DFT results

Compound; Space group; System; Theory; Result; measured
trigonal LiInP; P-3m1, trigonal; -; ensemble Monte Carlo (on r2SCAN's valleys corrected by HSE06); drift velocity of electrons at 100 kV/cm 1.24 10⁷ cm/s; -
Nb2H3; Fdd2; (110) surface; r2SCAN meta-GGA; surface energy 1.09 J/m2; -
cubic PtSbAs; P2_13, cubic; temperature: 900, bands: hse06, carriers: holes, doping: 19; AMSET without the carriers' screening of phonons (r2SCAN's bands fitted to HSE06's, with spin-orbit coupling); "rate at which polar phonons scatter holes in the pure crystal at 900 K 21.0 per ps; Seebeck coefficient with 10¹⁹ holes per cm³ at 900 K by AMSET 221 μV/K"; -
Ni2GeSi; P21/m; -; r2SCAN meta-GGA; "root-mean-square Fermi velocity 7.08 10⁵ m/s; plasma frequency along a 5.54 eV; plasma frequency along b 5.52 eV; plasma frequency along c 4.74 eV"; -
rhombohedral BaCo2Sb2O8; R-3, rhombohedral; -; r2SCAN+U; magnetic moment 0.00 μB/atom; -
monoclinic SrAcGaTiO6(001) slab; P2_1/m, monoclinic; -; r2SCAN meta-GGA; surface energy 1.26 J/m2; -
orthorhombic thionyl fluoride; P2_12_12_1, orthorhombic; -; the Bethe-Salpeter equation for an X-ray absorption spectrum (on r2SCAN's bands); cross-section at the first peak of the S K edge by the Bethe-Salpeter equation 0.76 Mb; -
tetragonal Ti2N2F; I4/mmm, tetragonal; -; DFT (PBEsol); "shear modulus 122 GPa; Young's modulus 309 GPa"; -
IrSi3As3; P1; -; r2SCAN meta-GGA; "shear modulus 84.2 GPa; Young's modulus 206 GPa"; -
Pd2CuZn2Al; Pmc21; -; r2SCAN meta-GGA; "resistivity times mean free path 9.6 10⁻¹⁶ Ω m²; resistivity times mean free path, along the best axis 9.0 10⁻¹⁶ Ω m²; resistivity times mean free path, along the worst axis 10.1 10⁻¹⁶ Ω m²; spin polarisation of the current, negative for the minority spin 0.00 %"; -
Ag2SiTe2Se; Cmc21; -; HSEsol; static dielectric constant 10.7; -
trigonal Li5C16F3; P321, trigonal; -; r2SCAN meta-GGA; magnetic moment 0.00 μB/atom; -
triclinic Ge3SiTe6; P1, triclinic; -; r2SCAN+rVV10; "lattice thermal conductivity along a at 300 K by the Boltzmann equation in r2SCAN 0.73 W/(m K); lattice thermal conductivity along b at 300 K by the Boltzmann equation in r2SCAN 0.85 W/(m K); lattice thermal conductivity along c at 300 K by the Boltzmann equation in r2SCAN 0.51 W/(m K); free path beyond which half of the heat is carried at 300 K by the Boltzmann equation in r2SCAN 36.6 nm; mean lattice thermal conductivity with one isotope of each element at 300 K by the Boltzmann equation in r2SCAN 0.64 W/(m K); share of the heat-carrying phonons' scattering that is by four-phonon collisions at 300 K by the Boltzmann equation in r2SCAN 11.0 %"; -
trigonal GaGeSe; P-3m1, trigonal; -; HSE06 with spin-orbit coupling; calculated band gap 0.66 eV; -
monoclinic Ti4Ta2O13; C2/c, monoclinic; -; r2SCANh; static dielectric constant 51.0; -
monoclinic Mg3TeSe2; Cc, monoclinic; -; r2SCAN meta-GGA; electronic permittivity by r2SCAN 4.54; -
orthorhombic SbTeBr; Pnma, orthorhombic; -; DD-r2SCANH with spin-orbit coupling; calculated band gap 1.37 eV; -
tetragonal CdBe4Se5; I-4m2, tetragonal; temperature: 300; r2SCAN+rVV10; lattice thermal conductivity along c at 300 K by the Boltzmann equation in r2SCAN 5.39 W/(m K); -
cubic tin(II) telluride; P2_13, cubic; -; HSEsol; formation energy -0.24 eV/atom; SnTe (Fm-3m): formation enthalpy -0.3144 eV/atom (298 K, mass spectrometry of the vapour)
HgCdSi2As4; I-4; -; HSEsol; calculated band gap 1.08 eV; -
monoclinic KNaCu6S4; Cm, monoclinic; -; DD-r2SCANH with spin-orbit coupling; calculated band gap 1.43 eV; -
hexagonal GaAlP2; P6_3mc, hexagonal; carriers: holes; PBEsol, with HSE06's band energies; "acoustic phonons' share of the holes' resistance, to the nearest 5% 15 %; holes' density-of-states mass on HSE06's bands 0.82 mₑ"; -
rhombohedral Na2MgIn3Te6; R-3m, rhombohedral; -; r2SCAN+rVV10; formation energy -0.66 eV/atom; -
monoclinic Cu2Mg2Hg3CdGa2Te10; C2, monoclinic; -; Boltzmann equation in r2SCAN+rVV10; "share of the lattice thermal conductivity that is tunnelling between modes at 300 K by the Boltzmann equation in r2SCAN 10.83 %; ratio of the best direction's lattice thermal conductivity to the worst's at 300 K by the Boltzmann equation in r2SCAN 1.97; lattice thermal conductivity in its worst direction at 300 K by the Boltzmann equation in r2SCAN 0.64 W/(m K); mean width of the phonons, as a share of their frequency, in r2SCAN with dispersion forces at 300 K 3.0 %; mean lattice thermal conductivity at 300 K by the Boltzmann equation in r2SCAN 1.03 W/(m K)"; -